Calculated properties

[PBEsol] trigonal TaNbSi₂C₄ (No. 156), ordered, space group P3m1, 20% unlike pairs: volume per atom = 12.1 Å³/atom
[LDA] NaBr (Fm-3m), on the lattice of AgBr: hole effective mass (harmonic mean over directions) = 0.771 m₀, G_Hill = 18.62 GPa, VRH-averaged elastic modulus E = 48.86 GPa, elastic constant C11 = 96.29 GPa, elastic constant C12 = 16.78 GPa; vs experiment: unstrained NaBr (Fm-3m): shear modulus = 11.6 GPa; unstrained NaBr (cubic, Fm-3m): Young's modulus = 28 GPa (293 K, polycrystal average from single-crystal data); unstrained NaBr (rock-salt, Fm-3m): C11 = 38.7 GPa (single crystal, 293 K), C12 = 9.7 GPa (single crystal, 293 K)
[rVV10] WPtS4 (P2/m): volume per atom = 19.7 Å³/atom
[SevenNet-0 (machine-learned potential)] tetragonal strontium zirconium lead oxide (Sr₂ZrPbO₆) (No. 99): Debye temperature from elastic constants = 324.6 K
[r2SCAN+D3(BJ)] tetragonal barium oxide (BaO) (No. 129): calculated minimum direct band gap = 4.048 eV; vs experiment: BaO (NaCl type, Fm-3m): smallest direct gap = 3.98 eV (single crystal, 2 K, direct gap at X point)
[PET-OMat-S (machine-learned potential)] rhombohedral Ti₂CN (No. 166), (0001) in-plane biaxial strain of +1.5%: E(ε) − E(0) = 7.247 meV per atom, average in-plane stress (tensile positive) = 7.726 GPa
[r2SCAN] tetragonal chromium iron gallium carbide (Cr₃Fe₃Ga₂C₂) (No. 115): calculated band gap Eg = 0.00 eV
[PET-OMat-S (machine-learned potential)] trigonal indium gallium phosphide (In₂GaP₃) (No. 156) (remark: without LO-TO splitting): highest phonon wavenumber at q = 0 (without LO–TO splitting) = 345 1/cm
[vdW-DF-cx] trigonal VPtS₂Se₂ (No. 164), (0001) in-plane biaxial strain of -0.8%: density of states within about 0.4 eV of the Fermi energy = 0.457 states/eV per atom, spin polarisation of the electronic states near the Fermi level = 63.99 %, largest on-site spin moment = 1.230 Bohr magnetons
[PBE+U] rhombohedral intermetallic Gd₂PrCu₂ (No. 148): length of lattice vector a = 9.003 Å, c = 16.34 Å
[PET-OMat-S (machine-learned potential)] FeSi (P213), on the lattice of RuSi (remark: without LO-TO splitting): highest phonon wavenumber at q = 0 (without LO–TO splitting) = 352 1/cm; vs experiment: unstrained FeSi (cubic B20, P213): highest zone-centre phonon = 436 cm⁻¹ (Raman scattering)
[PBEsol] tetragonal AlBP₂ (No. 115) (remark: without LO-TO splitting): highest phonon wavenumber at q = 0 (without LO–TO splitting) = 666 1/cm
[PBE] monoclinic Pt₃PdGe₂Si₂ (No. 6): density of states within about 0.2 eV of the Fermi energy = 0.248 states/eV per atom
[r2SCAN+D4] beta-MgCl₂: compression modulus = 23 GPa
[PBE] monoclinic GeCSi₂O₈ (No. 5): average electron effective mass = 0.64 m₀
[Stillinger-Weber (force field)] Hg6SeS2Te3 (P31m): elastic constant C44 = 15.64 GPa